ZnPtAuSc (F4̄3m) by LDA → lowest zone-centre optic mode frequency (negative when imaginary) 87.56 cm-1
InAu₂Zr (Pmmm) by LDA → formation energy per atom -0.44 eV/atom
Pb₂Tl₂S₃ (C2/m) by r2SCAN+rVV10 → formation energy per atom -0.60 eV/atom
Zn₃V₂O₈ (trizinc divanadate) (P1̄), 15 GPa by r²SCAN → lowest zone-centre optic mode frequency (negative when imaginary) -37.05 cm-1
KNaSr2Br6 (R3) by PBEsol → lowest zone-centre optic mode frequency (negative when imaginary) 41.95 cm-1, orientationally averaged electronic relative permittivity ε_r,∞ 2.865, long-wavelength refractive index n_∞ averaged over polarisation directions 1.693, birefringence (n_e − n_o) -0.002
PdCo₃Fe₂ (P4mm) by HSE06 (remark: doubtful: the cell isn't fully relaxed) → formation energy per atom -0.25 eV/atom
Zr₂CO (P4/mmm) by HSE06 → lowest zone-centre optic mode frequency (negative when imaginary) 191.2 cm-1
WV₂Ta₃ (Cmmm), fixed Ta₃Nb₂W cell by r2SCAN+SOC → near-Fermi-level density of states (DOS, window half-width ≈ 0.2 eV) 1.387 states/eV per atom
MgSiS3 (R-3) by r2SCAN+D3(BJ) → hole effective mass m_h* harmonically averaged over directions 0.701 m_e
TiYSe (P4/nmm) by PBEsol → lowest zone-centre optic mode frequency (negative when imaginary) 70.49 cm-1
Ru₃Ti (P6₃/mmc) by vdW-DF3-opt1 → calculated band gap 0.00 eV
SrPdH4 (Immm) by r²SCAN → static ε_r 11.4
Sb₂OSTe (C2/m) by rVV10 → V/N 25.9 Å³/atom
Y₄As₃S (Cmmm) by PBEsol → polycrystalline shear wave velocity 3.242 km s⁻¹, θ_D from the mean sound velocity 376.1 K
KIF2 (P63/mmc), +3% biaxial strain in the (10-10) plane by LDA+SOC (remark: without LO-TO splitting) → highest Γ-point phonon frequency 470 cm-1
AgBF4 (Cmcm) by HSE06 → V/N 14.4 Å³/atom; vs experiment: AgBF4 (Pnma): volume 12.09 Å³/atom (diffraction)